DFT results

We ran DFT-HSE06 on CsTaAsPO8 in Cm and found that its crystallographic density D_x is 4.233 g/cm³, its mean nearest-neighbor separation is 1.755 Å, its lattice parameter a is 8.841 Å, its b-axis length is 5.349 Å, its unit-cell edge length c is 9.100 Å and its β (conventional cell) is 93.03 °.
We ran DFT-r2SCAN on Ta3TiSi4 in Cmc21 and found that its crystallographic density D_x is 9.716 g/cm³, its mean nearest-neighbor separation is 2.487 Å, its lattice parameter a is 7.511 Å, its b-axis length is 9.944 Å, its unit-cell edge length c is 6.435 Å and its average distance from Ti to its 7 nearest neighbors is 2.626 Å.
We ran DFT-PBEsol on KSbSSe in Cm and found that its crystallographic density D_x is 4.165 g/cm³, its mean nearest-neighbor separation is 2.821 Å, its lattice parameter a is 14.27 Å, its b-axis length is 8.158 Å, its unit-cell edge length c is 8.851 Å and its β (conventional cell) is 122.7 °.
When NbW3Co2Ni2Ge4 in Pm is calculated with DFT-r2SCAN, the crystallographic density D_x is 12.01 g/cm³, the mean nearest-neighbor separation is 2.419 Å, the lattice parameter a is 6.218 Å, the b-axis length is 3.627 Å, the unit-cell edge length c is 7.174 Å and the β (conventional cell) is 91.04 °.
We ran DFT-r2SCAN on Sc3InBi2O4 in Amm2 and found that its crystallographic density D_x is 6.818 g/cm³, its mean nearest-neighbor separation is 2.319 Å, its lattice parameter a is 5.225 Å, its b-axis length is 5.220 Å, its unit-cell edge length c is 13.07 Å and its average distance from Sc to its 4 nearest neighbors is 2.057 Å.
When Ag4SiGeTe6 in Cm is calculated with DFT-r2SCAN, the crystallographic density D_x is 5.809 g/cm³, the mean nearest-neighbor separation is 2.624 Å, the lattice parameter a is 7.765 Å, the b-axis length is 13.15 Å, the unit-cell edge length c is 7.762 Å and the β (conventional cell) is 110.6 °.
When Cu2GaBS4 in Ama2 is calculated with DFT-r2SCAN, the crystallographic density D_x is 4.264 g/cm³, the mean nearest-neighbor separation is 2.062 Å, the lattice parameter a is 7.261 Å, the b-axis length is 7.290 Å, the unit-cell edge length c is 9.884 Å and the mean nearest-neighbour distance of S is 1.966 Å.
When TiNbCoSi2 in C2/m is calculated with DFT-r2SCAN, the crystallographic density D_x is 6.140 g/cm³, the mean nearest-neighbor separation is 2.358 Å, the lattice parameter a is 9.530 Å, the b-axis length is 3.703 Å, the unit-cell edge length c is 8.924 Å and the β (conventional cell) is 118.5 °.
We ran DFT-r2SCAN on ordered Ta0.5Nb2.5B4 in C2 and found that its crystallographic density D_x is 8.322 g/cm³, its mean nearest-neighbor separation is 2.070 Å, its lattice parameter a is 4.559 Å, its b-axis length is 14.07 Å, its unit-cell edge length c is 4.559 Å and its β (conventional cell) is 92.89 °.
When InAl2N3 in Pmn21 is calculated with DFT-HSE06, the crystallographic density D_x is 4.912 g/cm³, the mean nearest-neighbor separation is 1.922 Å, the lattice parameter a is 3.213 Å, the b-axis length is 9.831 Å, the unit-cell edge length c is 4.512 Å and the average distance from Al to its 4 nearest neighbors is 1.912 Å.
We ran DFT-r2SCAN on Ba4Pd5Rh3Cd4 in Cm and found that its crystallographic density D_x is 7.489 g/cm³, its mean nearest-neighbor separation is 2.795 Å, its lattice parameter a is 11.71 Å, its b-axis length is 9.266 Å, its unit-cell edge length c is 9.491 Å and its β (conventional cell) is 127.6 °.
We ran DFT-r2SCAN on Y3Pd3ZnCd2 in Amm2 and found that its crystallographic density D_x is 7.718 g/cm³, its mean nearest-neighbor separation is 2.786 Å, its lattice parameter a is 3.867 Å, its b-axis length is 12.95 Å, its unit-cell edge length c is 7.529 Å and its average distance from Zn to its 4 nearest neighbors is 2.690 Å.
When SrIrRhO6 in P312 is calculated with DFT-r2SCAN, the crystallographic density D_x is 6.351 g/cm³, the mean nearest-neighbor separation is 2.008 Å, the lattice parameter a is 5.253 Å, the unit-cell edge length c is 5.238 Å and the average distance from Rh to its 6 nearest neighbors is 1.973 Å.
We ran DFT-PBEsol on NdBiSbO4I in I4/mmm and found that its crystallographic density D_x is 7.730 g/cm³, its mean nearest-neighbor separation is 2.360 Å, its lattice parameter a is 5.510 Å, its unit-cell edge length c is 18.84 Å, its average distance from Bi to its 4 nearest neighbors is 2.294 Å and its average distance from Sb to its 4 nearest neighbors is 2.135 Å.
We ran r2SCAN+D3(BJ) on ordered Mo0.5W0.5S2 in P-6m2 and found that its crystallographic density D_x is 6.305 g/cm³, its mean nearest-neighbor separation is 2.403 Å and its average distance from W to its 6 nearest neighbors is 2.405 Å.
We ran DFT-r2SCAN on ZnCd3Hg6S2Te8 in Cm and found that its crystallographic density D_x is 6.845 g/cm³, its mean nearest-neighbor separation is 2.709 Å, its lattice parameter a is 36.93 Å, its b-axis length is 4.523 Å, its unit-cell edge length c is 7.836 Å and its β (conventional cell) is 94.07 °.
When PtCd3Ag in Cm is calculated with DFT-r2SCAN, the crystallographic density D_x is 11.58 g/cm³, the mean nearest-neighbor separation is 2.849 Å, the lattice parameter a is 8.948 Å, the b-axis length is 4.235 Å, the unit-cell edge length c is 6.379 Å and the β (conventional cell) is 130.6 °.
When Zr8Cr3Pt in C222 is calculated with DFT-PBEsol, the crystallographic density D_x is 7.857 g/cm³, the mean nearest-neighbor separation is 2.730 Å, the lattice parameter a is 5.429 Å, the b-axis length is 9.158 Å, the unit-cell edge length c is 9.188 Å and the average distance from Cr to its 10 nearest neighbors is 2.751 Å.
We ran DFT-r2SCAN on TiIrO4 in I41md and found that its crystallographic density D_x is 7.943 g/cm³, its mean nearest-neighbor separation is 1.938 Å, its lattice parameter a is 6.508 Å, its unit-cell edge length c is 6.004 Å and its average distance from Ti to its 6 nearest neighbors is 1.957 Å.
When Cd2Al3InO8 in R-3m is calculated with DFT-HSE06, the crystallographic density D_x is 5.807 g/cm³, the mean nearest-neighbor separation is 1.980 Å, the lattice parameter a is 5.943 Å, the unit-cell edge length c is 15.38 Å, the average distance from In to its 6 nearest neighbors is 2.150 Å and the average distance from Al to its 6 nearest neighbors is 1.945 Å.
In experiments on KO3I (P21/m), the density is 3.89 g/cm³ (monoclinic). When KO3I in P21/m is calculated with DFT-PBEsol, the crystallographic density D_x is 3.764 g/cm³, the lattice parameter a is 4.306 Å, the b-axis length is 6.375 Å and the β (conventional cell) is 106.9 °.
When Fe8CoRhPt2 in C2/m is calculated with DFT-r2SCAN, the crystallographic density D_x is 10.83 g/cm³, the mean nearest-neighbor separation is 2.506 Å, the lattice parameter a is 8.217 Å, the b-axis length is 8.219 Å, the unit-cell edge length c is 4.977 Å and the β (conventional cell) is 114.3 °.
When Ca4Pd4AsP3 in Fmm2 is calculated with DFT-r2SCAN, the crystallographic density D_x is 5.151 g/cm³, the mean nearest-neighbor separation is 2.612 Å, the lattice parameter a is 8.220 Å, the b-axis length is 8.290 Å, the unit-cell edge length c is 14.27 Å and the average distance from As to its 3 nearest neighbors is 2.459 Å.
In the lab, BaCu2O2 (I41/amd) shows a = 5.722, c = 10.064 Å (diffraction). We ran DFT-r2SCAN on BaCu2O2 in I41/amd and found that its crystallographic density D_x is 5.969 g/cm³, its mean nearest-neighbor separation is 1.992 Å, its lattice parameter a is 5.726 Å, its unit-cell edge length c is 10.06 Å and its average distance from Cu to its 2 nearest neighbors is 1.834 Å.